WHfSe₂Te₂ (space group P3m1), at 1.5 gigapascals
functional: rev-vdW-DF2
average volume per atom: 24.0 Å³/atom

Zr3Si4C7 (space group R3m)
functional: HSE06
theoretical band gap: 1.40 eV

C3H5AuClN (space group P21/m)
functional: rVV10
lowest zone-centre optic mode frequency (negative when imaginary): 32.00 cm^-1

hcp copper (space group P6₃/mmc)
functional: BEEF-vdW
average volume per atom: 12.3 Å³/atom
measured: Cu (Fm-3m): volume = 11.81 Å³/atom (diffraction)

Mn₄BeSe₃Te₂ (space group Imm2)
functional: PBEsol
remark: not the ground state
theoretical band gap: 0.00 eV

AlCo₂ (space group P6₃/mmc)
functional: PBEsol+SOC
DOS near E_F (about ±0.2 eV): 1.719 states/eV per atom
highest spin moment of any atom: 1.261 μ_B
magnitude of the largest atomic orbital magnetic moment: 0.108 μ_B

GaBiTe₃ (space group R3m)
functional: PET-OMAD-S (machine-learned potential)
average volume per atom: 28.8 Å³/atom

C₁₄H₁₀Br₄FeS₉ (space group P-1), at 4 gigapascals
functional: rVV10
highest spin moment of any atom: 3.588 μ_B

Li2Ge2S3 (space group C2/m)
functional: TASK
theoretical band gap: 1.80 eV

Cs₃PSeS₂ (space group Cc)
functional: r2SCAN
remark: doubtful
hole effective mass (harmonic mean over directions): 2.359 m_e

SmIr3B (space group Pm-3m)
functional: PBEsol
DOS near E_F (about ±0.2 eV): 2.025 states/eV per atom
DOS spin polarization near E_F: 74.45 %
VRH shear modulus G: 96.94 GPa
Young's modulus (Voigt–Reuss–Hill average): 254.8 GPa
elastic stiffness coefficient c11: 420.5 GPa
elastic stiffness coefficient c12: 132.2 GPa

Li3SbTe4 (space group Cmmm)
functional: r2SCAN-L
remark: doubtful: it includes the strain energy of another functional's geometry
ΔH_f: -0.53 eV/atom

thortveitite-type manganese(II) pyrovanadate, (001) plane strained biaxially by -1.6%
functional: MN15
average volume per atom: 12.5 Å³/atom
measured: unstrained Mn2V2O7 (C2/m): volume = 12.85 Å³/atom (diffraction)

Rb4In4As3P (space group P1)
functional: HSE06
electron effective mass: 0.22 m_e

Sn₃S₄Se₂, 2D slab, +0.75% equibiaxial in-plane strain
functional: PBEsol
hole effective mass (harmonic mean over directions): 0.405 m_e
E_strained − E_unstrained: 1.117 meV atom⁻¹
mean normal membrane stress (tension positive): 0.635 N/m

NiSr₂O₄ (space group I4/mmm), AFM stacking of FM (001) layers
functional: r2SCAN
magnetic moment per atom: 0.00 μB/atom